Simulation summary

1. monoclinic Y8TiSi7O28 (Cm), nonmagnetic calculation: r²SCAN0 density 4.06 g/cc
2. triclinic Lu17Al6HfO36 (P1): r²SCAN enthalpy of formation -3.67 eV/atom
3. orthorhombic tungsten trioxide (Pbcm), substitutional Sb on the W site: the study of a defect (r²SCAN, along one configuration coordinate) full width at half maximum of the defect emission at 300 K 0.66 eV, HR factor of the defect 20.4
4. triclinic PdIn12V3O28 (P1): r²SCAN enthalpy of formation -1.83 eV/atom
5. Zr2Ge (P-62m): r²SCAN density 6.94 g/cc, decomposition energy ΔE_d (compound minus competing phases) 28 meV per atom, atomisation energy per atom 5.87 eV/atom, Fermi-level density of states 0.52 per eV per atom
6. cubic BaSr3Ti4O12 (Im-3m): r²SCAN+rVV10 enthalpy of formation -3.51 eV/atom
7. triclinic CsLi7(P2O7)2 (P-1): HSE calculated VBM–CBM gap 7.27 eV
8. tetragonal W54N (P4/mmm), nonmagnetic calculation: r²SCAN enthalpy of formation 0.03 eV/atom
9. orthorhombic Y2AlSi2 (Immm): GGA-PBEsol volume per atom 19.8 Å^3/atom [expt.: volume 20.17 Å³/atom (diffraction)]
10. beta-cadmium diphosphide (P43212): HSE hole Fermi surface complexity factor (HSE06) 2.9, m_h* in the lightest direction (HSE06) 0.61 m_0, HSE06-calculated hole mass m_h along the highest-mass direction 1.17 m_0, min[E_VB1(k) − E_VB2(k)] for the top two valence bands near the VBM (HSE06) 0.13 eV, assured HSE06 complexity factor for holes 2.9, assured HSE06 hole DOS effective mass 1.83 m_0
11. LaNi2In (Pmma), (001) surface: the study of adsorption in the RPA (on RPBE's orbitals and structures) ΔE_RPA(top − best non-top site) for CO 0.00 eV
12. trigonal WAlSi(11-21) (P3212): r²SCAN γ_surf 2.15 J m-2